## Al₂Cu₂SrO₆ (I4/mcm, No. 140)
WC results
formation enthalpy: -1.84 eV atom⁻¹

## PdZrSe₄ (P2/m, No. 10), under uniaxial strain of -1.2% in the [001] direction
rev-vdW-DF2 results
lattice parameter a: 5.923 Å
lattice constant b: 3.774 Å
c-axis lattice parameter: 6.044 Å
D_calc: 6.319 g/cm3
mean nearest-neighbour (NN) spacing: 2.599 Å
shortest Se–neighbor distance in the first coordination shell: 2.559 Å

## TeSe₅ (C2, No. 5), at 3 GPa
DFT (PBE) results
remark: without LO-TO splitting
highest Γ-point phonon frequency: 204 1/cm

## ordered In₀.₂₅Ga₀.₂₅Al₀.₅N (P3m1, No. 156)
rSCAN results
hole effective mass (harmonic mean over directions): 0.713 m_0

## FeAuGa2 (P4/mmm)
DFT (PBEsol) results
remark: doubtful
VRH Young's modulus: 49.14 GPa

## ordered In₀.₂₅Ga₀.₇₅Sb (Amm2, No. 38)
SevenNet-0 (machine-learned potential) results
lowest optical phonon frequency at Γ (imaginary shown as negative): 41.59 1/cm

## ReWS₄ (P-3m1, No. 164)
r2SCAN meta-GGA results
remark: doubtful: it includes the strain energy of another functional's geometry
formation enthalpy: -0.59 eV atom⁻¹

## ordered Mg₀.₅Zn₀.₅O (R-3m, No. 166), -1.5% (0001) biaxial strain
DFT-LDA results
remark: without LO-TO splitting
highest Γ-point phonon frequency: 568 1/cm

## GeSi5N8 (Pm), +4.5% shear strain between [010] and [001]
DFT-LDA results
calculated energy gap: 3.96 eV

## NbAlSe₂Te₂ (P-6m2, No. 187)
rev-vdW-DF2 results
formation enthalpy: -0.41 eV atom⁻¹

## VSi₃C₄ (P3m1, No. 156)
DFT (PBE) results
density of states within about 0.2 eV of the Fermi energy: 0.238 states/eV per atom
spin polarisation in the vicinity of the Fermi level: -16.43 %
largest local magnetic moment (spin contribution): 0.548 μB

## Ge₂SbAlTe₅ (P3m1, No. 156), P3m1 site ordering, fraction of unlike pairs = 30%
r2SCAN meta-GGA results
remark: doubtful: it includes the strain energy of another functional's geometry
energy per atom referenced to the P3m1-ordered phase with 20% unlike pairs: 2.791 meV/atom

## Co2GeSi (P21), -0.5% uniaxial strain along [010]
DFT (PBE) results
mean atomic volume: 11.6 Å³ per atom

## cubic perovskite SnPbO₃ (Pm-3m, No. 221), at 9 GPa
SevenNet-l3i5 (machine-learned potential) results
lowest optical phonon frequency at Γ (imaginary shown as negative): -100.4 1/cm

## ZnHgMgTe₃ (C222, No. 21)
DFT (PBEsol) results
mean atomic volume: 31.9 Å³ per atom

## CdPbTe₂ (P3m1, No. 156)
MACE-MPA-0 (machine-learned potential) results
remark: without LO-TO splitting
highest Γ-point phonon frequency: 122 1/cm

## SnSSe, two-dimensional crystal
DFT (PBE) results
lattice parameter a: 3.781 Å
lattice constant b: 19.60 Å
mean nearest-neighbour (NN) spacing: 2.641 Å
thickness excluding van der Waals radii: 3.303 Å

## ordered Ge₀.₇₅Si₀.₂₅ (P-6m2, No. 187)
SCAN results
calculated Eg (direct): 0.318 eV

## SnGe9 (R3m), -1.2% uniaxial strain along [1-100]
DFT (PBE) results
remark: doubtful: the k-mesh, or the interpolation on it, may be too coarse
density of states within about 0.2 eV of the Fermi energy: 0.041 states/eV per atom

## θ-Al₂O₃ (C2/m, No. 12)
DFT (PBEsol) results
polycrystalline shear modulus in the Voigt-Reuss-Hill approximation: 101.9 GPa
VRH Young's modulus: 259.8 GPa
polycrystalline Poisson's ratio ν (Hill average): 0.275
isotropic aggregate VP: 9.580 km/s
transverse sound velocity vt of the polycrystalline aggregate: 5.334 km/s
experiment: Al2O3 (R-3c): longitudinal speed of sound = 10700 m/s (ceramic, 293 K, 99.8% Al2O3, 0.2% MgO, 96% dense); Al2O3 (phase not stated): shear modulus = 148 GPa (ceramic), Young's modulus = 380 GPa (fibre), transverse speed of sound = 6.373 km/s (polycrystal, 298 K, sintered, density 3.972 g/cm3, ultrasonic interferometry); Al2O3 (α, R-3c): Poisson's ratio = 0.27 (ceramic, ~99% pure)

## Mo3ReS8 (Pmm2)
rev-vdW-DF2 results
mean atomic volume: 17.7 Å³ per atom

## body-centered cubic Mo
DFT (PBEsol) results
density of states within about 0.2 eV of the Fermi energy: 0.618 states/eV per atom
average vF: 8.009 10⁵ m/s

## Na3As-type Rb3As (P63/mmc), +1% biaxial strain in the (0001) plane
DFT (PBE) results
lowest optical phonon frequency at Γ (imaginary shown as negative): 33.65 1/cm

## CoMnB₂ (P2₁/m, No. 11)
revTPSS results
density of states within about 0.2 eV of the Fermi energy: 0.575 states/eV per atom
spin polarisation in the vicinity of the Fermi level: -56.62 %
largest local magnetic moment (spin contribution): 1.623 μB

## MoSnS₃Se (P3m1, No. 156), at 1.5 GPa
rVV10 results
lattice parameter a: 3.558 Å
c-axis lattice parameter: 11.60 Å
D_calc: 5.088 g/cm3
mean nearest-neighbour (NN) spacing: 2.551 Å
shortest S–neighbor distance in the first coordination shell: 2.495 Å
longest S bond length in the first coordination shell: 2.571 Å

## SnS (Pnma, No. 62), under uniaxial strain of +2% in the [001] direction
DFT (PBEsol) results
calculated Eg (direct): 0.776 eV
experiment: unstrained SnS (alpha-SnS, orthorhombic Pnma): smallest direct gap = 1.39 eV (single crystal, 27 K, spectroscopic ellipsometry)

## Ni5Au3 (I4/mmm), -1% biaxial strain in the (110) plane
SevenNet-0 (machine-learned potential) results
E_strained − E_unstrained: 1.283 meV/atom
half-trace of the in-plane stress tensor (compression negative): -1.542 GPa

## Fe9CoPtPd (Pm), +1.6% uniaxial strain along [001]
DFT (PBEsol) results
remark: doubtful
density of states within about 0.4 eV of the Fermi energy: 0.848 states/eV per atom

## Cs₃BrI₂ (P4/mmm, No. 123), +1% (001) biaxial strain
DFT-LDA results
lowest optical phonon frequency at Γ (imaginary shown as negative): 30.26 1/cm

## GeSb₂S₂Te₂ (I-4m2, No. 119)
PET-OMat-S (machine-learned potential) results
formation enthalpy: -0.01 eV atom⁻¹

## CuSbS2 (Pnma), +0.5% uniaxial strain along [001]
RPBE results
mean atomic volume: 22.3 Å³ per atom
experiment: unstrained CuSbS2 (Pnma): volume = 20.70 Å³/atom (diffraction)

## MnFe₃Li₃O₈ (R-3m, No. 166)
PBE+U results
formation enthalpy: -1.95 eV atom⁻¹